Simulation summary

Experiment gives Au (Fm-3m) a bulk modulus of 171.7 GPa (298 K, adiabatic, from single-crystal constants).
Task: estimate the MACE-MPA-0 (machine-learned potential) result for fcc gold.
Answer: bulk modulus 135 GPa

Task: estimate the PET-OMAD-S (machine-learned potential) result for HfZrAl6 (I4mm).
Answer: isotropic shear modulus μ (Hill approximation) 72.46 GPa, Hill Young's modulus EH 174.8 GPa, single-crystal elastic constant C11 182.8 GPa, single-crystal elastic constant C12 66.13 GPa, single-crystal elastic constant C13 55.03 GPa and single-crystal elastic constant C33 174.1 GPa

Experiment gives Na2CO3 (C2/m) a volume of 11.56 Å³/atom (295 K, diffraction).
Q: What does MACE-MPA-0 (machine-learned potential) give for soda ash (C2/m, no. 12)?
A: The volume is 12.2 A^3/atom.

Task: estimate the r2SCAN meta-GGA result for the (001) surface of bcc Fe (Im-3m) (7.1 Å film).
Answer: magnetization M 2.85 Bohr magnetons per atom

Task: estimate the DFT-LDA result for the (112̄0) surface plane of TiHfC (R3m, no. 160) (d_slab = 6.3 Å).
Answer: average DOS within approximately ±0.2 eV of the Fermi level 0.967 states/eV per atom

Q: What does r2SCAN meta-GGA give for substitutional indium on the germanium site (In_Ge) (4-fold site) in Sn₃Ge₃N₈ (R3̄m, no. 166) (1 of 6 replaced)?
A: The largest atomic spin magnetic moment is 0.116 Bohr magnetons.

Q: What does PET-OMat-S (machine-learned potential) give for SnCsI₂Br perovskite (P4/mmm, no. 123) (remark: doubtful: the cell and its end members may not have kept one structure)?
A: The enthalpy of mixing ΔH_mix from the Pm3̄m end members CsSnI₃ and CsSnBr₃ is 3.095 meV per atom.

Q: What does r2SCAN meta-GGA give for the (010) surface plane of NiFeB₂ (Pmc2₁, no. 26) (d_slab = 11.7 Å)?
A: The average DOS within approximately ±0.2 eV of the Fermi level is 0.390 states/eV per atom, the spin polarization near EF is -23.54 % and the largest atomic spin magnetic moment is 1.824 Bohr magnetons.